| formula | space group | case | theory | remark | result | observed |
|---|---|---|---|---|---|---|
| Fe2PtNi9 | P-3m1 | (0001) slab, 6.2 Å slab | DFT (PBE) | - | average DOS within approximately ±0.2 eV of the Fermi level 1.246 states/eV per atom; maximum atom-resolved spin moment 3.082 μ_B | - |
| VAlBi | P3_112 | (0001) slab, 4.8 Å slab | vdW-DF-cx | - | γ_surf 0.77 J m⁻² | - |
| GaB4N5 | R3m | C replacing N (site 1 of 5), C doping level: 6.67% | DFT (r2SCAN) | - | calculated energy separation between the highest filled and lowest empty states 0.000 eV | - |
| ZnGeN2 | R3m | neutral O interstitial, under -0.8% of biaxial strain in the (0001) plane (on the ordered crystal's own axes), 28-atom cell | DFT (PBE) | - | calculated energy separation between the highest filled and lowest empty states 0.000 eV | - |
| FeSi | P63/mmc | - | DFT (PBEsol) | doubtful: it includes the strain energy of another functional's geometry | ΔEf -0.45 eV atom⁻¹ | FeSi (P213): formation enthalpy = -19 kcal/mol (298 K) |
| YSc5N6 | Pmmm | Hf substituting for Sc (site 2 of 3), 1 in 10 | DFT (r2SCAN) | - | a 3.225 Å; unit-cell parameter b 4.591 Å; lattice constant c 9.718 Å; ⟨d⟩ from the doped site to its 6 NNs 2.224 Å; ΔV/V (per-atom volumes) -0.244 % | - |
| MoSiC2 | P6_3mc | Ga replacing Si, site fraction 1/8 | DFT (PBEsol) | doubtful: it includes the strain energy of another functional's geometry | substitution energy 1.23 eV | - |
| defect chalcopyrite CdAl2Se4 | I-4 | - | DFT (r2SCAN) | - | calculated maximum gap around the Fermi energy 2.664 eV; calculated energy separation between the highest filled and lowest empty states 2.664 eV | band gap = 3.08 eV (13 K, optical energy gap) |
| MgCdSn2O6 | R3 | Al replacing Cd, site fraction 1/4 | DFT (PBEsol) | - | substitution energy -2.57 eV | - |
| BaSrTi2Te6 | P-6m2 | - | MACE-MPA-0 (machine-learned potential) | doubtful: the cell and its end members may not have kept one structure | enthalpy of mixing ΔH_mix from the P63/mmc end members BaTiTe3 and SrTiTe3 2.465 meV atom⁻¹ | - |
| Na2CoGaO4 | C2/m | (010) slab, 5.9 Å slab | SevenNet-l3i5 (machine-learned potential) | - | γ_surf 0.73 J m⁻² | - |
| zinc-blende SiGe | F-43m | (110) slab, 11.9-Å-thick slab passivated with hydrogen | DFT (PBE) | - | slab thickness between the outermost non-H nuclei 9.826 Å; shortest distance between non-H atoms 2.403 Å | - |
| InGa2AsSb2 | P3m1 | neutral As interstitial, 24 atoms/cell | DFT (LDA) | - | average DOS within approximately ±0.4 eV of the Fermi level 0.180 states/eV per atom | - |
| InGaPAs | Pm | (010) slab, 6.1 Å slab | HSE06@PBE | - | CBM depth below vacuum 4.44 eV | - |
| Ga5P2As3 | Imm2 | - | HSE06@PBE | - | calculated band gap Eg 1.76 eV | GaAs0.6P0.4 (alloy, F-43m): band gap = 1.91 eV (300 K) |
| YSc2N3 | Pmmm | - | PET-OMat-S (machine-learned potential) | - | Hill shear modulus 134.1 GPa; isotropic Young's modulus in the Voigt–Reuss–Hill (VRH) scheme 320.6 GPa | - |